With PBE0@PBE, we obtain for ordered Ge₀.₅Si₀.₅S₂ (I-4) (-1.5% axial strain in the [001] direction) a calculated band gap of 4.2 eV.
Calculations on ordered RuGe₀.₇₅Si₀.₂₅ (R3) with GW (G₀W₀@PBE) (remark: doubtful: the step to a band edge, which was taken from another method's bands, may not hold here) yield a calculated band gap of 0.3 eV.
With hybrid DFT (HSE06), we obtain for CdHgSe2 (P3m1) a calculated band gap of 0.6 eV.
Calculations on PbTiO3 (R3m) (on the lattice of BaTiO3) with PBEsol+U yield a calculated band gap of 2.4 eV.
With GW (G₀W₀@LDA), we obtain for WMoS3Se (P3m1) (+1.6% biaxial strain in the (0001) plane) (remark: doubtful) a calculated band gap of 0.9 eV.
Experiment gives unstrained RuAl (Pm-3m) a band gap of 0 eV (metallic, no gap). Calculations on CsCl-type ruthenium aluminide (+2.4% strain along the [110] axis, no transverse cell relaxation) with WC+SOC yield a calculated band gap of 0.0 eV.
Calculations on lanthanum yttrium oxide (LaYO₃) (P3m1) (-1.5% axial strain in the [1-100] direction) with DFT (PBE) (remark: doubtful: the k-points may have missed a band edge, or a crossing of bands) yield a calculated band gap of 4.1 eV.
Calculations on Pb₃Sn₂S₄Se (Cm) with DFT (r2SCAN) yield a calculated band gap of 0.3 eV.
Calculations on the lead mercury vanadium phosphide Pb₃HgVP₄ (P-43m) (under an applied pressure of 6 GPa) with DFT (PBE) yield a calculated band gap of 0.0 eV.
Calculations on In₃GaTe₂Se₂ (C2) (-0.8% axial strain in the [001] direction) with DFT (r2SCAN) yield a calculated band gap of 0.5 eV.
With PBE+D3(BJ), we obtain for the lithium silver oxide Li₇AgO₄ (P-43m) (lattice fixed to that of NaLi₇O₄) a calculated band gap of 2.7 eV.
As measured, CsPb2Cl5 (I4/mcm) at ambient pressure has an optical gap of 4.46 eV (powder, diffuse reflectance onset). Calculations on the cesium lead chloride CsPb₂Cl₅ (I4/mcm) (under an applied pressure of 3 GPa) with GLLB-SC yield a calculated band gap of 5.9 eV.
Calculations on tin carbide (SnC) (P6₃mc) (under an applied pressure of 16 GPa) with GW (G₀W₀@PBEsol) yield a calculated band gap of 2.1 eV.
Calculations on Pt2SSeTe2 (Pm) (+2% biaxial strain in the (001) plane, other dimensions held) with optB88-vdW yield a calculated band gap of 0.0 eV.
With DFT (r2SCAN), we obtain for Si₇C₉ (Pmm2) a calculated band gap of 0.0 eV.
Calculations on the barium magnesium boride BaMgB₈ (Pmn2₁) (lattice fixed to that of CaMgB₈) with PBE+D3 yield a calculated band gap of 0.0 eV.
Calculations on rock-salt BaTe (Fm-3m) (+2.4% uniaxial strain along [001]) with hybrid DFT (HSE06) yield a calculated band gap of 2.0 eV.
With DFT (r2SCAN), we obtain for ordered Ge₀.₇Si₀.₃ (Imm2) a calculated band gap of 0.7 eV.
Measurements on unstrained PbSnS2 (Pnma) find an optical gap of 1.05 eV. With DFT (PBEsol), we obtain for the lead tin sulfide PbSnS₂ (Cm) ((010) in-plane biaxial strain of -3%) a calculated band gap of 0.0 eV.
With DFT (PBE), we obtain for YSc2InN4 (I4/mmm) a calculated band gap of 0.7 eV.
Calculations on ordered In₁.₅Al₀.₅O₃ (R3) with HSE06@PBE yield a calculated band gap of 3.1 eV.
Calculations on titanium dibromide (TiBr₂) (Fm-3m) with hybrid DFT (HSE06) yield a calculated band gap of 3.2 eV.
Experiment gives SrCu2O2 (I41/amd) an optical gap of 3.3 eV (tetragonal, direct, approximate). With DFT (PBE), we obtain for SrCu2O2 (I41/amd) a calculated band gap of 1.8 eV.
With TPSS, we obtain for Ge₅Si₆ (C2/c) (under an applied pressure of 6 GPa) a calculated band gap of 0.0 eV.